When RbTlCuAuI4 (space group C2) (+1% uniaxial strain along [100]) is calculated with HSE06+BSE, the binding energy of the lowest direct exciton is 1.268 eV. We ran DFT-HSE06 on FePTe (space group P21/c) and found that its computed smallest direct gap is 1.933 eV. We ran GW (G₀W₀@r2SCAN) on 2H-WTe2 (space group P63/mmc) and found that its computed band gap is 1.15 eV. As measured, WTe2 (1T' monolayer, Pmn21) has a band gap of 0.06 eV (monolayer, film, doped, ARPES). When Sb₂N₄Se₃S (space group Cm) is calculated with rVV10, the density of states within about 0.4 eV of the Fermi level is 0.357 states/eV per atom, the shear modulus (Hill average) is 6.37 GPa, the Young's modulus (Hill average) is 16.88 GPa, the energy of mixing from SbN2Se2 and SbN2S2 in the C2/m structure is 1.524 meV/atom and the Poisson's ratio (Hill average) is 0.325. When Zr₆AgIn (space group Pm3̄) is calculated with DFT-PBEsol, the Poisson's ratio (Hill average) is 0.284, the longitudinal speed of sound in a polycrystal is 4.919 km/s, the transverse speed of sound in a polycrystal is 2.702 km/s and the elastic Debye temperature is 324.9 K. We ran DFT-r2SCAN on CsCl (space group P63/mmc) and found that its static dielectric constant is 5.5. In the lab, CsCl (Pm-3m) shows a static permittivity of 6.95. When Hf₂TiPt₉ (space group P3̄m1) is calculated with DFT-HSE06, the density of states within about 0.4 eV of the Fermi level is 0.280 states/eV per atom. When PSF₃ (trifluorophosphine sulfide) (space group Pmn2₁) (under 1 GPa) is calculated with DFT (LDA), the volume is 15.3 Å³ per atom. We ran GAM on Al₅N₂P₃ (space group R3m) and found that its volume is 16.3 Å³ per atom. We ran GAM on ZrNi2Ge (space group P63/mmc) and found that its computed band gap is 0.00 eV. When CdHg3ZnSe5 (space group Imm2) (at 4 GPa) is calculated with Stillinger-Weber (force field), the lowest optical phonon at the zone centre (negative if imaginary) is 38.10 cm⁻¹. When ZnMoN2 (space group P63/mmc) (-0.75% biaxial strain in the (10-10) plane) is calculated with DFT-PBEsol (remark: without LO-TO splitting), the highest zone-center phonon frequency is 733 cm⁻¹.